First-principles data

DFT (PBE) gives rock salt ZnO a ΔH<sub>f</sub> of -1.27 eV/atom. Experimentally, ZnO (zincite, P63mc) has a formation enthalpy of -348.28 kJ/mol (298 K).
DFT (r2SCAN) predicts that a film, in (110) orientation, of Co<sub>2</sub>MnSi (~8 Å thick, outermost Co replaced by Rh) has an average DOS within approximately ±0.2 eV of the Fermi level of 0.413 states/eV per atom, a DOS spin polarization near E<sub>F</sub> of 17.81 % and a largest atomic spin magnetic moment of 3.815 μB.
DFT (PBE) predicts that Sn substituting for V in FeVO4 [Cmcm] (1 in 6) (remark: not the ground state) has a net spin magnetisation per cell of 27 μB and a largest atomic spin magnetic moment of 3.976 μB.
DFT (PBEsol) predicts that TiHfN(010) surface [Cmmm] (film 7.5 angstroms in thickness) has a WF of 3.61 eV.
revTPSS predicts that an atomically thin sheet of 2H-WSSe (3-layer) (remark: doubtful) has an electron affinity χ of 3.37 eV.
PBE+U gives Mg substituting for Cu in Cu2O [Pn-3m] (25% Mg) (remark: doubtful) a net spin magnetisation per cell of 0.000 μB and a largest atomic spin magnetic moment of 0.000 μB.
optB86b-vdW gives Al<sub>16</sub>Ir<sub>7</sub>Ti<sub>6</sub> [Fm-3m] (remark: doubtful: it includes the strain energy of another functional's geometry) a ΔH<sub>f</sub> of -0.76 eV/atom.
DFT (PBEsol) gives SnGeSi<sub>4</sub> [Imm2] a shear modulus (VRH average) of 49.94 GPa, an aggregate Young's modulus Y (VRH) of 123.3 GPa, a polycrystalline Poisson's ratio ν (Hill average) of 0.235, a Vickers hardness predicted by an empirical model of 7.541 GPa and a longitudinal wave speed c<sub>L</sub> in a polycrystal of 6.221 km s⁻¹.
PBE+D3(BJ) predicts that a sheet of PtSSe [P21/m] (2 layers) has an ionization potential of 5.12 eV.
MACE-MPA-0+D3(BJ) (machine-learned potential) gives the (010) surface of In2GaAl2As5 [Cm] (4.1 Å film) a surface formation energy of 0.69 J m-2.
hybrid DFT (HSE06) gives Cd<sub>2</sub>SSe(11-20) surface [P3m1] (film 6.3 angstroms in thickness) an electron affinity χ of 3.66 eV.
PET-MAD-S 1.6 (machine-learned potential) gives a B<sub>Si</sub> center in Ge<sub>5</sub>Si [I-4m2] (sublattice concentration 1/5) a substitution energy E<sub>sub</sub> of 0.61 eV.
PBE+D3(BJ) gives Ga<sub>2</sub>AlIn<sub>9</sub>Te<sub>3</sub>Se<sub>9</sub> [P31m] an E<sub>mix</sub> (ref. In<sub>3</sub>GaTeSe<sub>3</sub> and In<sub>3</sub>AlTeSe<sub>3</sub>, both P3m1) of -0.559 meV atom⁻¹.
DFT-LDA predicts that the (010) surface of PdNiGeSi [Pmn21] (5.5 Å film) has an average DOS within approximately ±0.2 eV of the Fermi level of 0.588 states/eV per atom.
MACE-MPA-0 (machine-learned potential) gives Si<sub>2</sub>CGe [Pmn2<sub>1</sub>] a ΔH<sub>f</sub> of 0.21 eV/atom.
DFT (PBEsol) predicts that W<sub>6</sub>C<sub>5</sub>(110) surface [C2/m] (film 8.7 angstroms in thickness) has an average DOS within approximately ±0.2 eV of the Fermi level of 0.373 states/eV per atom.
optB86b-vdW predicts that an atomically thin sheet of SnTiS<sub>2</sub>Se<sub>2</sub> [P2/m] (2-layer) has a WF of 6.06 eV.
DFT-LDA gives an atomically thin sheet of MoW<sub>2</sub>S<sub>5</sub>Se [Cm] (1L) (remark: doubtful) an electron affinity χ of 4.08 eV.
DFT (PBEsol) predicts that YSi<sub>2</sub>(11-20) surface [P6/mmm] (film 6.1 angstroms in thickness) has a nearest-neighbor distance averaged over all atoms of 2.574 angstrom, a vertical distance between the film's topmost and bottommost nuclei of 4.232 angstrom and a shortest nearest-neighbor distance of 2.369 angstrom.
MACE-MPA-0 (machine-learned potential) predicts that a Va<sub>Si</sub><sup>0</sup> center (site 2 of 2) in NbSi<sub>2</sub>C<sub>3</sub> [P3m1] (24-atom cell, chemical potentials of the pure elements) has a defect formation energy of 5.61 eV.
rSCAN predicts that an atomically thin sheet of SiS<sub>2</sub> [P4<sub>2</sub>/nmc] (3-layer) has an ionization potential of 5.91 eV.
HSE06@PBE gives the (100) surface of HfSnO4 [Cmmm] (6.8 Å film) an electron affinity χ of 5.48 eV.
DFT (PBEsol) predicts that AlZnScO<sub>4</sub> [R3m] has a lattice parameter a of 3.250 angstrom, a c of 26.02 angstrom, a ρ of 4.213 g/cm³, a nearest-neighbor distance averaged over all atoms of 1.971 angstrom and a shortest nearest-neighbor distance of 1.878 angstrom.
HSE06@PBE predicts that HgP<sub>4</sub>(010) surface [P2<sub>1</sub>/c] (film 7.8 angstroms in thickness) has an ionization potential of 5.24 eV.
DFT (PBE) predicts that Li<sub>2</sub>GeWO<sub>6</sub> [R-3] has a lattice parameter a of 5.069 angstrom, a c of 13.23 angstrom, a ρ of 6.199 g/cm³, a nearest-neighbor distance averaged over all atoms of 1.927 angstrom and a shortest nearest-neighbor distance of 1.912 angstrom.
DFT-LDA predicts that Sb substituting for Se (next to 3 Pt) in Sn2PtS4Se2 [P3m1] (12.5% Sb) (remark: doubtful: the moment doesn't fit the electron count, so bands are partly filled on this k-mesh) has a net spin magnetisation per cell of 0.679 μB and a largest atomic spin magnetic moment of 0.133 μB.
DFT (PBEsol) predicts that Hf<sub>3</sub>C<sub>2</sub>N [Immm] has a lattice parameter a of 3.234 angstrom, a length of lattice vector b of 4.562 angstrom and a c of 9.701 angstrom.
HSE06@PBE gives LaSO [Cmce] a calculated E<sub>g</sub> of 2.55 eV. Measurements on it find a band gap of 2.56 eV (powder, diffuse reflectance).
PBE+D3(BJ) gives an atomically thin sheet of MoSeTe [R3m] (1L) (remark: doubtful) an electron affinity χ of 4.11 eV.
revPBE predicts that Ga<sub>12</sub>Ir<sub>3</sub>Co [Amm2] has a calculated E<sub>g</sub> of 0.00 eV.
DFT (PBE) predicts that Au<sub>4</sub>Ti(001) surface [I4/m] (film 7.9 angstroms in thickness) has an average DOS within approximately ±0.2 eV of the Fermi level of 0.643 states/eV per atom.
DFT (PBEsol) gives Mo<sub>3</sub>W<sub>2</sub>(100) surface [C2/m] (film 12.8 angstroms in thickness) a surface formation energy of 3.40 J m-2.